Computed values

EAM (force field) gives B2 nickel monoaluminide (-2.4% strain along [001], no Poisson relaxation) a min. optical phonon freq. at Γ (imag. as negative) of 335.6 cm⁻¹.
r²SCAN+rVV10 predicts that BAs (boron arsenide) in P6₃/mmc (-1.5% equibiaxial strain in (0001)) (remark: doubtful: so small a gap may close between the k-points) has a calculated band gap of 0.04 eV. Experiment gives unstrained BAs (cubic, F-43m) a band gap of 1.81 eV.
HSE06 gives a nanosheet of InGaNb₂S₄Se₄ (with the lattice vectors of ScInNb₂S₄Se₄) (remark: doubtful) a VBM depth below vacuum of 5.74 eV.
MACE-MPA-0 (machine-learned potential) predicts that 2H-LiNbS2 in P63/mmc (at 4 GPa) has a volume of 15.3 Å³ per atom. As measured, LiNbS2 (P63/mmc) at ambient pressure has a volume of 15.49 Å³/atom (diffraction).
r²SCAN+D3(BJ) gives 3R-tantalum(IV) sulfide in R3m (under 0.5 GPa pressure) (remark: without LO-TO splitting) a highest optical phonon frequency at Γ of 409 cm⁻¹. Experimentally, TaS2 (2H, P63/mmc) at ambient pressure has a highest zone-centre phonon of 404 cm⁻¹ (single crystal, 300 K, Raman spectroscopy).
PBE gives ZrHfO₄ in P4/mmm a calculated Eg^dir of 3.412 eV.
r2SCAN predicts that Mg₂FeH₆ (magnesium iron hexahydride) in Fm-3m has a min. optical phonon freq. at Γ (imag. as negative) of 183.6 cm⁻¹.
GW (G₀W₀@PBE) gives AlNbO₄ (aluminium niobate) in P-4m2 a calculated band gap of 3.45 eV.
PBEsol+D3(BJ) gives fluorite-type Al₂Cu in Fm-3m a calculated band gap of 0.00 eV. Experiment gives Al2Cu (Al2Cu type, I4/mcm) a band gap of 0 eV (a metal, no gap).
r2SCAN predicts that a nanosheet of LuNbS₆ (+3% in-plane uniaxial strain perpendicular to the shortest lattice vector, other dimensions fixed) has a work function of 6.11 eV.
PBE gives WMo₂ in Fmmm (ε_[010] = -1%, uniaxial) a volume of 15.9 Å³ per atom.
PBEsol gives Pb₂Zn₂S₃Se in P3m1 a volume of 26.2 Å³ per atom.
PBE gives CsNaF2 in R-3m (+1% biaxial strain in the (0001) plane) a volume of 20.4 Å³ per atom.
PET-MAD-S 1.6 (machine-learned potential) gives K2CdZnP2 in P-6m2 (on the lattice of K2CdZnAs2) a C44 of 15.14 GPa, a Voigt-Reuss-Hill Poisson ratio ν_VRH of 0.181, a speed of sound (longitudinal, polycrystalline) of 4.164 km s⁻¹, a polycrystalline transverse sound velocity of 2.597 km s⁻¹ and an elastic-constant Debye temperature TD of 280.3 K.
vdW-DF-C09 gives CsKTeCl₆ in F-43m (+1.5% equibiaxial strain in (111)) (remark: doubtful) an electron effective mass m* of 0.51 m₀.
r²SCAN+rVV10 predicts that MnFePt₂ in I-4m2 has a net magnetization of 0.15 μB/atom.
r2SCAN gives CSiO₄ in I4₁md an electron effective mass m* of 0.48 m₀.
PBE gives Pt₂Ge in P6₃/mmc (with the lattice vectors of Ni₂Ge) a mean nearest-neighbor separation of 2.401 angstrom and an average distance from the Pt site to its first coordination shell of 2.597 angstrom.
r2SCAN predicts that MoPb₂ in P6₂22 (remark: without LO-TO splitting) has a highest optical phonon frequency at Γ of 155 cm⁻¹.
SCAN gives Ti₂SiGe in Pmmm (+3% equibiaxial strain in (001)) a calculated band gap of 0.00 eV.
PBE+D3(BJ) gives KCu7O4 in C2/m a calculated Eg^dir of 0.785 eV.
PBEsol predicts that HfSiO₄ (hafnium orthosilicate) in Cmmm has a longest Si bond length in the first coordination shell of 1.877 angstrom.
PBE+U gives Na2MnV3O8 in R3c a net magnetization of 0.57 μB/atom.
PBE predicts that delafossite PdCoO2 in R-3m has a volume of 10.5 Å³ per atom.
optB88-vdW predicts that YSc2In2N5 in Imm2 (-2% biaxial strain in the (001) plane) has an electron effective mass m* of 0.28 m₀.
PBE predicts that K8SeS3 in Pm-3m has an incompressibility of 18 GPa.
PBEsol predicts that β-manganese dioxide (-0.5% equibiaxial strain in (001)) has a calculated band gap of 0.00 eV. Measurements on unstrained MnO2 (P42/mnm) find a band gap of 0.26 eV (powder).
PBEsol gives PdPtZn₂ in P4/mmm a mean density of states in a window of roughly ±0.2 eV centred on EF of 0.322 states/eV per atom and a ⟨vF⟩ of 7.844 10⁵ m/s.
PBE gives YScAlN3 in I4mm a directional harmonic mean hole mass ⟨1/mh*⟩⁻¹ of 0.403 m₀.
PBE gives TiO₂ (titania) in P6₂22 a volume of 20.2 Å³ per atom. In experiments on TiO2 (P42/mnm), the volume is 10.40 Å³/atom (diffraction).
PBEsol+U predicts that BaSrNiWO6 in F-43m (+1.6% uniaxial strain along [001], other dimensions held) has a net magnetization of 0.20 μB/atom.
revPBE predicts that BAlAsSb in P3m1 has a volume of 21.7 Å³ per atom.